DFT results

Formula & Symmetry & Case & Functional & Calculated minimum direct band gap [eV] & experiment \\
\hline
yttrium scandium indium nitride YSc₂In₂N₅ & R3m, rhombohedral & -3% biaxial strain in the (0001) plane & GGA-PBE & 1.432 & - \\
GaBNP & P6̄m2, hexagonal & - & HSE06@PBE & 1.325 & - \\
lithium tantalum niobium oxide Li₂TaNbO₆ & R3̄, rhombohedral & at 8 GPa & HSE06@PBE & 5.051 & - \\
orthorhombic InS & Pnnm & started as Pnnm & LAK & 2.407 & smallest direct gap = 2.45 eV (single crystal, 290 K, electroreflectance) \\
Bi₂InSbTe₆ & - & free-standing 2D crystal, +2% biaxial strain in its plane & HSE06 hybrid DFT & 1.252 & - \\
TiSiO4 & Cmmm & +1.6% uniaxial strain along [100] & GW (G0W0@PBE) & 2.710 & - \\
MoS2 & - & sheet & GGA-PBE & 1.685 & - \\
tetragonal BiOCl & P4/nmm & - & HSE06@PBE & 4.107 & smallest direct gap = 3.5 eV (298 K, optical absorption) \\
3R-molybdenum(IV) selenide & R3m, rhombohedral & -2% biaxial strain in the (0001) plane & HSE06@PBE & 2.200 & unstrained MoSe2 (P63/mmc): smallest direct gap = 1.47 eV (single crystal, optical absorption) \\
Sn₃GeO₈ & Immm, orthorhombic & - & HSE06@PBE & 2.353 & - \\
GeBiSbTe₄ & - & free-standing 2D crystal, +1.5% uniaxial strain along a shortest lattice vector & HSE06@PBE & 0.896 & - \\
indium aluminum antimonide InAlSb₂ & Cm, monoclinic & -1% uniaxial strain along [001] & GGA-PBE & 0.581 & - \\
HfGeSi₄N₈ & Pm, monoclinic & +2.4% biaxial strain in the (001) plane & GGA-PBE & 3.076 & - \\
cesium lanthanum chloride CsLaCl₄ & R3̄m, rhombohedral & at 4.5 GPa & HSE06 hybrid DFT & 6.171 & - \\
GeSi3 & P-4m2 & - & GGA-PBE & 0.674 & - \\
PbCd2SSe2 & P-3m1 & - & HSEsol & 1.479 & - \\